A substitutional selenium impurity at the nitrogen site (next to 4 Nb and 2 Zr) in orthorhombic ZrNbCN in Pmm2, #25 (on 1 of 8 sublattice sites) was studied in MACE-MPA-0 (machine-learned potential), where its ΔE_sub equals 3.0 eV.
Within PET-OMat-S (machine-learned potential), the hexagonal intermetallic AuZn₅(101̄0) surface in P6̄2m, #189 (thickness t = 4.1 Å) is found to have a surface energy σ of 0.8 J/m².
the monoclinic intermetallic Ta₂WMo₈(100) surface in C2/m, #12 (thickness t = 15.5 Å) was studied in r2SCAN+SOC, where its vacuum work function equals 4.0 eV.
tetragonal strontium indium gold germanide (Sr₂InAu₃Ge₄) in P4̄m2, #115 was studied in optPBE-vdW, where its cell volume per atom equals 23 Å3/atom.
Hg substituting for Na in NaAgF2 in R-3m (1 in 7) was studied in HSE06 hybrid DFT (remark: doubtful: a missing or small moment may come from starting with too little spin, or none), where its calculated largest E_g near the Fermi energy equals 2.411 eV, its calculated energy gap between occupied and unoccupied states equals 0.000 eV, its M_tot per cell equals 0.000 μ_B and its maximum spin magnetic moment on a single atom equals 0.000 μ_B.
ScMo5 in Cmmm was studied in DFT (PBEsol), where its calculated energy gap equals 0.0 eV.
The neutral scandium vacancy (13-fold site) in trigonal ordered Sc₄.₅Al₁.₅N in P3̄m1, #164 (28-atom supercell, referenced to the pure elements) was studied in r2SCAN meta-GGA, where its E_form equals 2.1 eV.
A substitutional zinc impurity at the nickel site (4-fold site) in orthorhombic nickel boride (Ni₅B₃) in Fmmm, #69 (on 1 of 20 sublattice sites) was studied in HSE06 hybrid DFT, where its density of electronic states g(E) within roughly 0.4 eV on either side of the Fermi level equals 0.311 states/eV per atom.
the monoclinic ordered Si₀.₅Ge₀.₅(100) surface in C2, #5 (slab thickness 12.3 Å, H-passivated) was studied in MS-PBEl, where its electron affinity (EA) equals 3.4 eV.
the hexagonal ordered Na₀.₅Li₀.₅O(112̄0) surface in P6₃/mmc, #194 (thickness t = 8.2 Å) was studied in DFT (PBEsol), where its surface energy σ equals 0.8 J/m².
Within DFT (PBEsol), Fe substituting for Co (site 1 of 5) in Ru3Ir2Co5 in P3m1 (20% Fe) (remark: doubtful) is found to have a cell parameter along the c axis of 20.44 Å and a lattice volume change on a per-atom basis of 0.628 %.
Within PBE0, a substitutional vanadium impurity at the tantalum site in double perovskite strontium yttrium tantalate (on 1 of 4 sublattice sites) is found to have a calculated largest E_g near the Fermi energy of 4.357 eV and a calculated energy gap between occupied and unoccupied states of 4.357 eV. Experiment gives undoped Sr2YTaO6 (P21/c) an optical gap of 4.7 eV (at room temperature, from the onset of optical absorption).